{"formula": "KMnFeO4", "sg": "Pc", "xc": "r2SCAN+U", "ΔHf [eV/atom]": -1.87}
{"formula": "Rb2NiAs2", "sg": "Cmcm", "xc": "r²SCAN", "ΔHf [eV/atom]": -0.34}
{"formula": "TiNbH6", "sg": "Pm-3", "xc": "r²SCAN", "atomic volume [A^3/atom]": 6.0}
{"formula": "PdAl2S4", "sg": "P42/mnm", "xc": "HSE", "calculated E_gap [eV]": 2.82}
{"formula": "cubic RbPbCl3", "xc": "r2SCAN with spin-orbit coupling", "VB-edge spin splitting Δv from r2SCAN [meV]": 0.000, "Rashba parameter at the VBM (r2SCAN) [eV Å]": 0.00, "energy of the split-off conduction band above the conduction band edge with the r²SCAN meta-GGA [eV]": 1.734, "CBM spin splitting (r2SCAN) [meV]": 0.000, "r2SCAN Rashba coefficient αR at the CBM [eV Å]": 0.00}
{"formula": "ThOsAl2Si", "sg": "I4mm", "xc": "r²SCAN", "net magnetization [μ_B/atom]": 0.00}
{"formula": "Cu2NiO3", "sg": "C2/c", "xc": "r²SCAN", "calculated E_gap [eV]": 0.60}
{"formula": "CuVO2", "sg": "C2/m", "xc": "r²SCAN", "ΔHf [eV/atom]": -1.86}
{"formula": "Ba2CuO2F2", "sg": "I4/mmm", "xc": "r²SCAN", "maximum local magnetic moment [Bohr magnetons]": 0.45, "magnetisation μ0M [T]": 0.00, "unsigned degree of spin polarisation at EF [%]": 0.0, "energy advantage of parallel spin alignment over the best alternative arrangement [meV per magnetic atom]": -25}
{"formula": "Rb2NaCrI6", "sg": "P-3m1", "xc": "r²SCAN", "crystal density [g/cm^3]": 3.89, "energy above the convex hull of competing phases [meV per atom]": 21, "cohesive energy (E_coh) [eV/atom]": 2.59}
{"formula": "Hg(CN)2", "sg": "I-42d", "xc": "r2SCAN+D4", "ΔHf [eV/atom]": 0.56, "experimental value": "formation enthalpy 261.5 kJ/mol (tetragonal, 298 K)"}
{"formula": "B1 CsF", "xc": "r2SCANh", "atomic volume [A^3/atom]": 27.0, "experimental value": "volume 27.11 Å³/atom (diffraction)"}
{"formula": "Ca5GaGe2", "sg": "I4/mcm", "xc": "r²SCAN", "atomic volume [A^3/atom]": 28.1}
{"formula": "Gd2(CN2)3", "sg": "C2/m", "xc": "r2SCAN+rVV10", "atomic volume [A^3/atom]": 13.1}
{"formula": "YFe2B2", "sg": "I4/mmm", "case": "double counting: fixed, kelvin: 600", "xc": "PBEsol+DMFT at 600 K with a fixed double counting", "magnetic-ion character at the poorer band edge in DMFT, set to 0 if gapless or if a wide band determines the gap [%]": 0.0}
{"formula": "LiScPtCd", "sg": "F-43m", "xc": "r²SCAN", "electronic DOS at the Fermi energy normalised by its fuller-side mean": 2.29, "average density of states on the fuller side [per eV per atom]": 0.40}